First-principles data

| Formula | Symmetry | Case | Functional | Remark | Result | expt. |
|---|---|---|---|---|---|---|
| Y2BiO2 | I4/mmm | neutral Y vacancy, under -0.75% of biaxial strain in the (001) plane (on the ordered crystal's own axes), 25-atom cell | r²SCAN+SOC | - | density of states within about 0.4 eV of the Fermi level 0.220 states/eV per atom | - |
| rhodium(III) oxide (0001) surface | R-3c, rhombohedral | 7.0 Å thin film | HSE06 hybrid DFT | - | electron affinity 4.23 eV | - |
| Mo1 S4 Sn1 | P-6m2, hexagonal | point defect Ta_Mo, 1-in-4 replacement | DFT-LDA | doubtful: it includes the strain energy of another functional's geometry | substitution energy -1.13 eV | - |
| As1 B4 N2 P1 (11-20) surface | R3m, rhombohedral | 4.5 Å thin film | DFT (PBE) | - | mean distance to the nearest neighbour 1.624 Å; distance between the film's outermost nuclei 3.888 Å; shortest distance between two atoms 1.425 Å | - |
| Ga1 Li1 S1 Se1 | Pmn21, orthorhombic | - | r2SCAN meta-GGA | - | computed widest gap near the Fermi level 1.168 eV; computed gap between filled and empty levels 1.168 eV | - |
| hcp Ru | P63/mmc | (10-10) surface, 7.0 Å film | EAM (force field) | - | surface energy 2.93 J/m² | - |
| C1 N2 Nb1 Ta2 (010) surface | Amm2, orthorhombic | 13.8 Å thin film | DFT (PBE) | - | density of states within about 0.2 eV of the Fermi level 0.400 states/eV per atom | - |
| wurtzite mercury selenide (10-10) surface | P63mc, hexagonal | 15.1 Å thin film | Stillinger-Weber (force field) | - | surface energy 0.46 J/m² | - |
| Hf4 S4 Se1 Te3 | Cm, monoclinic | - | MACE-MPA-0 (machine-learned potential) | doubtful: it includes the strain energy of another functional's geometry | formation energy -1.27 eV per atom | - |
| Cd2 Hg3 Se6 Zn1 | Cm, monoclinic | - | DFT (PBE) | - | formation energy -0.41 eV per atom | - |
| HfZrSiGeO8 | P2 | - | DFT (PBE) | - | mean distance from Si to its 6 nearest neighbours 1.849 Å; mean distance from Ge to its 6 nearest neighbours 1.949 Å | - |
| Bi1 Pd1 Sb1 | P-1, triclinic | - | DFT-LDA | - | density of states within about 0.2 eV of the Fermi level 0.414 states/eV per atom | - |
| LaTaO4 | P2/c | - | DFT (PBE) | - | volume 14.1 Å³ per atom | LaTaO4 (Cmc21): volume = 13.72 Å³/atom (diffraction) |
| Bi2 Mn1 Se2 Te2 | R3m, rhombohedral | isolated sheet, 2L | rev-vdW-DF2 | doubtful | ionization potential 4.29 eV | - |
| Bi1 Mg1 O6 Sb1 | P42nm, tetragonal | - | r2SCAN meta-GGA | - | bulk modulus 162 GPa | - |
| Ag1 Co1 Sb2 | P-3m1, trigonal | - | DFT-LDA | - | elastic Debye temperature 263.2 K | - |
| Ge1 Pt2 Si1 | Pmc21, orthorhombic | - | r2SCAN meta-GGA | - | density of states within about 0.2 eV of the Fermi level 0.223 states/eV per atom | - |
| Pb6 S1 Se3 Te2 | Pm, monoclinic | point defect S_Pb^{0} (site 2 of 6), cell size N_atoms = 24 | DFT (PBEsol) | - | mean outward shift of the defect site's first shell of neighbours 0.080 Å; largest shift of a host atom 0.246 Å | - |
| Mo2AlC MAX phase | - | point defect N_i^{0}, cell size N_atoms = 32 | DFT (PBE) | - | largest shift of a host atom 0.130 Å | - |
| antifluorite diiridium phosphide | - | point defect O_i^{0}, cell size N_atoms = 24 | r2SCAN meta-GGA | - | density of states within about 0.4 eV of the Fermi level 0.352 states/eV per atom | - |
| As1 Nb2 P1 (010) surface | Pc, monoclinic | 9.6 Å thin film | PET-OMAD-S (machine-learned potential) | - | surface energy 1.99 J/m² | - |
| S1 Se1 Sn1 | P3m1, trigonal | isolated sheet, 2L | DFT-LDA | doubtful | ionization potential 6.49 eV | - |
| La2 Lu1 O6 Sc1 | R3, rhombohedral | - | DFT (PBEsol) | - | formation energy -3.48 eV per atom | - |
| Nb1 O4 Ti1 (010) surface | Cmmm, orthorhombic | 10.2 Å thin film | r2SCAN meta-GGA | - | density of states within about 0.2 eV of the Fermi level 0.572 states/eV per atom | - |
| C3 Hf2 Ti1 | P-3m1, trigonal | point defect V_C^{0} (next to 6 Hf), cell size N_atoms = 24 | DFT (PBEsol) | - | density of states within about 0.4 eV of the Fermi level 0.212 states/eV per atom | - |
| tetragonal hafnium oxide (100) surface | - | 5.3 Å thin film | DFT (PBEsol) | - | electron affinity 2.06 eV | HfO2 (phase not stated): electron affinity = 2.5 eV |
| tungsten phosphide (11-20) surface | P-6m2, hexagonal | 9.6 Å thin film | DFT (PBEsol) | - | mean distance to the nearest neighbour 2.420 Å; distance between the film's outermost nuclei 8.470 Å; shortest distance between two atoms 2.364 Å | - |
| Hf1 Si6 Ta2 | C222, orthorhombic | point defect V_Si^{0} (10-fold site), 36-atom supercell, referenced to the pure elements | SCAN | doubtful: it includes the strain energy of another functional's geometry | formation energy 2.67 eV | - |
| Cs1 I2 Rb1 (11-20) surface | R-3m, rhombohedral | 5.4 Å thin film | HSE06@PBE | - | ionization potential 6.11 eV | - |
| AlInN2 | P-4m2 | - | PET-OMat-S (machine-learned potential) | - | highest zone-centre vibration of the computed cell 635.6 cm⁻¹; energy of mixing from AlN and InN in the F-43m structure 62.24 meV/atom | - |
| Ag3Li2Cd | P-3m1 | - | DFT (PBEsol) | - | density of states within about 0.4 eV of the Fermi level 0.290 states/eV per atom; highest zone-centre vibration of the computed cell 356.2 cm⁻¹; Drude plasma energy (mean over directions) 7.065 eV; Drude plasma energy (in the basal plane) 7.117 eV; Drude plasma energy (along c) 6.960 eV; resistivity times mean free path, ρλ (mean over directions) 10.43 10⁻¹⁶ Ω m² | - |
| Ge1 Si2 | C2/m, monoclinic | point defect V_Si^{0} (site 2 of 4), supercell size: 36 atoms, chemical potential limit: Si-rich | DFT (PBE) | - | formation energy 2.54 eV | - |